DFT results

- orthorhombic ordered Al<sub>0.75</sub>Ga<sub>0.25</sub>P<sub>0.5</sub>As<sub>0.5</sub> (Fmm2, orthorhombic): PET-OMAD-S (machine-learned potential) cell volume per atom 21.6 A^3/atom
- monoclinic B<sub>6</sub>N<sub>5</sub>P (Cm, monoclinic), ε<sub>biax</sub> = +2% in the (010) plane: r2SCAN+D3(BJ)-ATM calculated minimum direct band gap 2.117 eV
- TaNbTe4 (P-6m2): rev-vdW-DF2 enthalpy of formation -0.37 eV/atom
- VW3Ge4Si4 (Imm2): SevenNet-0 (machine-learned potential) cell volume per atom 14.3 A^3/atom
- rhombohedral ordered Sc<sub>0.5</sub>In<sub>0.5</sub>N (R-3m, rhombohedral), [0001] axis strained uniaxially by -1.5%: DFT-LDA elastic strain energy 2.696 meV per atom, axial stress under uniaxial loading (tensile positive) -4.908 GPa
- WMoRu6 (P-6m2): PET-OMAD-S (machine-learned potential) lowest ω<sub>opt</sub>(Γ) (< 0 if imaginary) 92.76 1/cm
- rhombohedral In<sub>2</sub>PBi (R3m, rhombohedral), [11-20] axis strained uniaxially by -2.4%: DFT (PBEsol) lattice constant c 22.20 Å, theoretical density 6.283 g/cm^3, ⟨d<sub>NN</sub>⟩ 2.635 Å, shortest Bi–neighbor distance in the first coordination shell 2.821 Å, longest center-to-vertex distance in the Bi coordination polyhedron 2.914 Å, average lateral strain 0.842 %
- CuAu-ordered AgInSe2 (P-4m2): MACE-MPA-0+D3(BJ) (machine-learned potential) cell volume per atom 27.8 A^3/atom [expt.: AgInSe2 (I-42d): volume 27.00 Å³/atom (diffraction)]
- tetragonal TeO<sub>2</sub> (P4<sub>2</sub>/mnm, tetragonal): PBEsol+D3(BJ) c<sub>44</sub> 45.78 GPa, Voigt-Reuss-Hill Poisson ratio ν<sub>VRH</sub> 0.367 [expt.: TeO2 (amorphous): Poisson's ratio 0.233 (298 K, ultrasonic)]
- rhombohedral ordered Sn<sub>0.25</sub>Si<sub>0.25</sub>Ge<sub>0.5</sub> (R3m, rhombohedral), ε<sub>biax</sub> = +3% in the (0001) plane: DFT (PBE) cell volume per atom 27.1 A^3/atom
- monoclinic In<sub>3</sub>Cu<sub>5</sub>O<sub>4</sub> (Cm, monoclinic), ε<sub>biax</sub> = -2% in the (010) plane: SevenNet-0 (machine-learned potential) elastic strain energy 1.705 meV per atom, average of the two in-plane principal stresses (tension taken as positive) -0.762 GPa
- L12 Fe<sub>3</sub>Ni (Pm-3m, cubic): DFT (PBEsol) enthalpy of formation 0.06 eV/atom
- Si2CO6 (C2), +1.2% uniaxial strain along [010]: DFT (r2SCAN) calculated minimum direct band gap 7.194 eV
- Ni4GeSi3 (R3): DFT-LDA density of electronic states g(E) within roughly 0.2 eV on either side of the Fermi level 0.332 states/eV per atom
- trigonal Cd<sub>3</sub>SeTe<sub>2</sub> (P3m1, trigonal), under an applied pressure of 6 GPa: DFT-LDA cell volume per atom 28.3 A^3/atom
- zinc-blende HgTe, [110], [001] shear strain component = +1.5%: DFT (PBEsol) elastic strain energy 0.463 meV per atom, stress in shear 0.292 GPa
- 8H-SiC, ε<sub>biax</sub> = -0.75% in the (0001) plane: GFN1-xTB (tight binding) electron effective mass m* 0.54 m₀ [expt.: unstrained SiC (phase not stated): electron mass 0.6 m_e (mean value)]
- trigonal FeNi<sub>3</sub>Si<sub>2</sub> (P-3m1, trigonal), under an applied pressure of 6 GPa: DFT (PBE) volumetric change -2.834 %
- Mg2CdZnS4 (I-42m), +1.2% biaxial strain in the (001) plane: DFT-LDA cell volume per atom 22.0 A^3/atom
- rhombohedral ordered Cd<sub>0.5</sub>Hg<sub>0.5</sub>Se<sub>0.25</sub>Te<sub>0.75</sub> (R3m, rhombohedral), ε<sub>biax</sub> = -0.75% in the (0001) plane: DFT (PBE) cell volume per atom 34.6 A^3/atom
- trigonal AlGa<sub>2</sub>P<sub>3</sub> (P3m1, trigonal): DFT (r2SCAN) c<sub>33</sub> 184.8 GPa, c<sub>44</sub> 49.15 GPa, Voigt-Reuss-Hill Poisson ratio ν<sub>VRH</sub> 0.242, theoretical Vickers hardness (H<sub>v</sub>, empirical model) 8.413 GPa, longitudinal wave velocity of the polycrystalline aggregate 6.804 km/s, transverse wave speed c<sub>T</sub> in a polycrystalline solid 3.971 km/s
- tetragonal SrSnO<sub>3</sub> (I4/mcm, tetragonal): DFT (PBEsol) enthalpy of formation -2.32 eV/atom
- trigonal Ga<sub>3</sub>Al<sub>3</sub>As<sub>5</sub>Sb (P3m1, trigonal), ε<sub>biax</sub> = +1.5% in the (10-10) plane: DFT (PBE) cell volume per atom 25.3 A^3/atom
- rhombohedral GaSb (R-3m, rhombohedral), under an applied pressure of 2 GPa: PBE+D3 (remark: doubtful: it includes the strain energy of another functional's geometry) ΔH relative to the wurtzite (B4) phase 51.36 meV per atom